TbPd2Si2 (I4/mmm): theory against experiment

Volume
- measured: 16.34 Å³/atom (diffraction)
- calculated, r²SCAN: 16.99 Å³/atom
- calculated, PBE: 17.28 Å³/atom